* orthorhombic tantalum molybdenum carbide Ta3Mo2C5 in Immm: revPBE calculated E_gap 0.00 eV
* ZnHfSb2 in R3m: HSE06@PBE calculated E_gap 0.78 eV
* monoclinic indium gallium aluminum antimonide InGa2Al2Sb5 in Cm: DFT (PBE) volume 31.3 Å³/atom
* rhombohedral lithium metaniobate in R3c, (11-20)-oriented surface, 5.2-Å-thick slab: DFT (PBE) surface energy σ 0.82 J m-2
* vanadium(II) selenide, (11-20)-cut slab, around 7 Å in thickness: DFT (PBEsol) (remark: not the ground state) vacuum work function 4.38 eV
* VTiMo2N4 in P-3m1: r2SCAN meta-GGA density of states N(E) averaged over approximately EF ± 0.4 eV 0.373 states/eV per atom
* CeAuSb2 in P4/nmm, (100) surface, 4.4 Å film: DFT (PBEsol) electron spin polarization in an energy window around EF 66.61 %, largest atomic spin magnetic moment 0.739 μB
* wurtzite zinc monoselenide, (11-20)-oriented surface, 6.1-Å-thick slab: PBEsol+D3(BJ) (remark: doubtful: it includes the strain energy of another functional's geometry) surface energy σ 0.64 J m-2; vs experiment: ZnSe (F-43m): surface energy 0.6 J/m² ((110) face, fracture energy, fracture experiments)
* In2GaAs2Sb in P3m1, Hg substituting for Ga, 1 in 4: PW91 density of states N(E) averaged over approximately EF ± 0.4 eV 0.142 states/eV per atom
* wurtzite indium monoantimonide, (11-20)-oriented surface, 4.5-Å-thick slab: DFT-LDA electron affinity χ 3.93 eV; vs experiment: InSb (zincblende, F-43m): electron affinity 4.59 eV (298 K)
* tetragonal Sr-Ag-Sn compound SrAg2Sn2 in I4/mmm, (1 0 0)-oriented surface, 4.6-Å-thick slab: vdW-DF2 (remark: doubtful) density of states N(E) averaged over approximately EF ± 0.2 eV 0.849 states/eV per atom
* monoclinic In-Sn compound In3Sn in Cm: DFT (PBEsol) formation enthalpy 0.08 eV/atom
* Ta3Nb3C2N in P3: DFT (PBEsol) density of states N(E) averaged over approximately EF ± 0.4 eV 0.364 states/eV per atom
* trigonal indium aluminum gallium nitride In6Al11GaN18 in P31m: DFT (PBE) unit-cell edge length a 5.671 Å, c-axis length 16.05 Å
* 2H-tungsten(IV) selenide, neutral W-on-Se antisite, supercell size: 24 atoms, chemical potential limit: W-rich: MACE-MPA-0 (machine-learned potential) (remark: doubtful: it includes the strain energy of another functional's geometry) ΔEf 3.83 eV
* monoclinic gallium aluminum oxide GaAlO3 in Cm: HSE06@PBE calculated E_gap 4.97 eV; vs experiment: GaAlO3 (alloy, R-3c): band gap 6.45 eV (film, XPS energy-loss onset)
* CdHgSSe in P3m1, (11-20) surface, 6.4 Å film: DFT (PBEsol) electron affinity χ 4.31 eV
* monoclinic barium tellurite in P21/m, (0 0 1)-oriented surface, 13.5-Å-thick slab: r2SCAN meta-GGA calculated E_gap 3.03 eV; vs experiment: bulk BaTeO3 (P21/m): band gap 3.7 eV (powder, diffuse reflectance)
* hafnium chloronitride, Zr substitutional on Hf in a sheet, substituted fraction x = 1/8: DFT-LDA electron affinity χ 4.81 eV
* cubic palladium in Fm-3m: DFT (PBEsol) K0 207 GPa; vs experiment: bulk modulus 190 GPa (298 K)
* stishovite (silicon(IV) oxide) in P42/mnm, F substitutional on O, substituted fraction x = 1/16: SevenNet-l3i5 (machine-learned potential) substitutional energy 1.17 eV
* FeB-type YNi in Pnma, (0 1 0)-oriented surface, 6.1-Å-thick slab: revPBE density of states N(E) averaged over approximately EF ± 0.2 eV 0.673 states/eV per atom
* cubic Sr-Ca-La compound SrCa4La3 in Im-3m: r2SCAN meta-GGA volume 41.9 Å³/atom
* hexagonal Fe3Pt3SbAs2 in P-62m: DFT (PBEsol) (remark: doubtful: it includes the strain energy of another functional's geometry) excess enthalpy over a mechanical mixture of P-62m FePtAs and P-62m FePtSb 16.47 meV atom⁻¹
* tetragonal W-Ag compound W4Ag in I4/mmm, (1 1 0)-oriented surface, 4.6-Å-thick slab: MACE-MPA-0 (machine-learned potential) surface energy σ 2.19 J m-2
* cubic In4SbP3 in P-43m: DFT (PBE) formation enthalpy -0.16 eV/atom
* orthorhombic ScAlPb4Nb2O12 in Amm2: HSEsol calculated E_gap 3.40 eV
* L12 PtAu3, (1 1 1)-oriented surface, 4.7-Å-thick slab: WC (remark: doubtful: it includes the strain energy of another functional's geometry) surface energy σ 1.21 J m-2
* hafnium zirconium silicide HfZrSi2, (010)-cut slab, slab thickness of about 11 Å, indexed in the ordered cell, Zr atoms nearest the surface replaced with Ti: DFT (PBE) density of states N(E) averaged over approximately EF ± 0.2 eV 0.618 states/eV per atom, electron spin polarization in an energy window around EF -2.52 %, largest atomic spin magnetic moment 0.489 μB
* tetragonal iron monoxide in P42/mmc, (1 0 1)-oriented surface, 4.9-Å-thick slab: DFT (PBE) (remark: not the ground state) vacuum work function 5.00 eV; vs experiment: FeO (NaCl type, Fm-3m): work function 3.85 eV
* monoclinic tin platinum sulfide SnPtS4 in P2/m, two-dimensional (2D) nanosheet, 2 layers thick: HSE06@PBE calculated smallest valence-to-conduction band gap at the same k-point 2.190 eV
* Ta4Co2N in Fd-3m, neutral Co vacancy, 28-atom cell: DFT (PBE) average nearest-neighbor outward relaxation at the defect site -0.006 Å, largest displacement of a host atom 0.197 Å